Calculated properties

CaF2 (Fm-3m), vacancy of Ca next to interstitial H
functional: r²SCAN
remark: v_Ca–H_i(-3) may not be converged
transition level above valence band (-1/-3): 6.33 eV

monoclinic HfO₂, Ti_Hf
functional: HSE
net spin moment (charge +1): 1 μB
net spin moment (charge 0): 0 μB
net spin moment (charge -1): 1 μB
net spin moment (charge -2): 2 μB

Ag3BiCd2O6 (C2/m), neutral Bi vacancy, Bi-rich
functional: r²SCAN
unrelaxed formation energy: 10.45 eV

cubic Y₂O₃, (Hᵢ–V_Y) defect complex
functional: HSE
metastable transition level above valence band (0/-1): 1.37 eV
metastable transition level below conduction band (0/-1): 4.29 eV
metastable transition level above valence band (-1/-2): 1.49 eV
metastable transition level below conduction band (-1/-2): 4.17 eV
metastable transition level above valence band (-3/-4): 4.09 eV
metastable transition level below conduction band (-3/-4): 1.57 eV

β-MoSi₂(0001) slab, MoSi₂ termination above MoSi₂
functional: r²SCAN
tensile surface stress averaged over directions: 2.0 N/m

Cd₄OS₃ (Pmn2₁), N_S, site 4b at 0.25 0.33 0.11
functional: r2SCAN with HSE06 band edges
unpaired electrons (charge 0): 1
unpaired electrons (charge -1): 0.00

ZnInGaO₄(010) slab (Cmcm), a half-occupied layer of In₂O₄ termination above ZnGa, from the bulk band edges
functional: HSE
electron affinity: 5.0 eV

Cd4Te3S (Pmm2), In on Cd's site, site 1a at 0 0 0
functional: r2SCAN+rVV10 with HSE06 band edges
transition level above valence band (+1/0): 1.33 eV
transition level below conduction band (+1/0): 0.02 eV

BaAs2O6 (C2/c), (010) surface, ending in 2 O over As, from the bulk band edges
functional: HSE
electron affinity: 4.1 eV

CuPt₃O₈ (R-3m)
functional: r2SCAN+rVV10
layer net moment: 3 μB per formula unit
layer thickness between outermost nuclei: 1.95 Å
layer strain when freed: -0.3 %
layer spacing in the crystal: 4.22 Å
shortest contact between layers: 2.94 Å

tetragonal KHF₂(101) slab, a half-occupied layer of K termination above F
functional: r²SCAN
outer atoms move out from slab middle (K): -0.09 Å

RTP (RbTiO(PO₄)), Nb_Ti, site 4a at 0.13 0.5 0.57
functional: r2SCAN with HSE06 band edges
unpaired electrons (charge +1): 0.00
unpaired electrons (charge 0): 1

marcasite-type RuTe₂ (Pnnm), I_Te
functional: r2SCAN with HSE06 band edges
zero phonon line (hole capture at charge 0): 0.68 eV
relaxation energy (hole capture at charge 0): 0.16 eV
mean phonon energy (hole capture at charge 0): 21 meV
lower bound on the Huang Rhys factor (hole capture at charge 0): 7.5
classical barrier to nonradiative capture (hole capture at charge 0): 0.43 eV
emission peak if radiative (hole capture at charge 0): 0.52 eV

Zr₆CO(0001) slab (R32), O termination above 3 Zr
functional: r²SCAN
work function: 3.9 eV

Zr3Pd4Bi2Sb2 (I-42m), (001) surface, ending in half a plane of ZrBi2 over 2 Pd, from the bulk band edges
functional: r²SCAN
ionization potential: 4.3 eV

RbAlSiO₄ (Pna2₁), Mn_Al
functional: r2SCAN with HSE06 band edges
transition level above valence band (+2/+1): 0.84 eV
transition level below conduction band (+2/+1): 5.41 eV
transition level above valence band (+1/0): 1.86 eV
transition level below conduction band (+1/0): 4.39 eV
transition level above valence band (0/-1): 3.66 eV
transition level below conduction band (0/-1): 2.59 eV

NH₄CsF₂ (Pnma), V_H, site 8d at 0.17 0.55 0.44
functional: r2SCAN with HSE06 band edges
unpaired electrons (charge +1): 0.00
unpaired electrons (charge 0): 1
unpaired electrons (charge -1): 0.00

lautite (CuAsS)
functional: r²SCAN
formation energy: -0.2 eV per atom
experimental value: formation enthalpy -64.11 kJ/mol (298 K, EMF with Cu+ solid electrolyte)

MnCu3 (Pm-3m), dilute Y solute
functional: r²SCAN
remark: it replaces Mn
heat of solution at saturation: 1.89 eV
change of volume: 14.7 Å³ per solute atom

Sc₀.₃₅In₀.₆₅NbO₄ (P2/c), configurationally random alloy
functional: HSE
computed band gap: 4.9 eV

HgCd₃Te₄ (P-4m2), In_Cd, site 2f at 0.5 0.5 0.25, in the growth that favours it most
functional: r2SCAN+rVV10 with HSE06 band edges
formation energy with Fermi level at valence band top (charge +1): -0.58 eV
formation energy with Fermi level at valence band top (charge 0): 0.52 eV

CsTa3O6(SeO3)2 (P-3m1), interstitial O
functional: HSE
transition level above valence band (+2/+1): 1.55 eV
transition level below conduction band (+2/+1): 2.60 eV
transition level above valence band (+1/0): 1.73 eV
transition level below conduction band (+1/0): 2.42 eV
transition level above valence band (0/-2): 2.42 eV
transition level below conduction band (0/-2): 1.73 eV

Ti₃Ge(100) slab (I-4), Ti termination above Ge and Ti
functional: r²SCAN
work function: 3.8 eV

chalcopyrite CuInS2 (I-42d), S vacancy, in the growth that favours it most
functional: r2SCAN with HSE06 band edges
formation energy with Fermi level at valence band top (charge 0): 1.03 eV
formation energy with Fermi level at valence band top (charge -1): 2.64 eV

Y3Mg3Ir2Pd (P-62m), (11-20) surface, ending in 2 Mg over Ir2Pd and, on the other side, ending in Mg over 2 Y
functional: r²SCAN
mean surface energy: 1.16 J/m²
mean tensile surface stress averaged over directions: 1.8 N/m

SrGaAlTe₄(210) slab (P4/nbm), Te termination above Te, Te, SrGaAl and Te
functional: r2SCAN+rVV10
outer atoms move out from slab middle (Te): 0.10 Å

TaVO₅ (P2₁/c), Oᵢ
functional: r2SCAN with HSE06 band edges
transition level above valence band (+2/+1): 0.61 eV
transition level below conduction band (+2/+1): 2.99 eV
transition level above valence band (+1/0): 1.56 eV
transition level below conduction band (+1/0): 2.04 eV
transition level above valence band (0/-2): 2.08 eV
transition level below conduction band (0/-2): 1.52 eV

Pd(SeO₃)₂(010) slab (P2₁/c), O termination above O, Se, O and Pd
functional: r²SCAN
filled surface states above valence top: 0.69 eV
empty surface states below conduction bottom: 0.63 eV
tensile surface stress averaged over directions: 0.1 N/m

MgSnN₂ (I-42d), Nᵢ
functional: r2SCAN with HSE06 band edges
unpaired electrons (charge +2): 1
unpaired electrons (charge +1): 2
unpaired electrons (charge 0): 1

Y₁₂Ni₆Pb(100) slab (Im-3), 4 Y termination above Ni
functional: r²SCAN
outer atoms move out from slab middle (Y): -0.17 Å

La₂Sc₂Sn₂O(101) slab (I4/mmm), a half-occupied layer of ScO termination above La
functional: r²SCAN
surface energy: 1.2 J/m²

BeZnSn₂As₄ (I-4), Al_Be
functional: HSE
transition level above valence band (+1/0): 1.15 eV
transition level below conduction band (+1/0): 0.00 eV